Benchmark for Sc3In (Pm-3m)

Lattice constant a: calculated: GGA-PBEsol 4.461 Å; r²SCAN 4.525 Å | experiment: 4.46 Å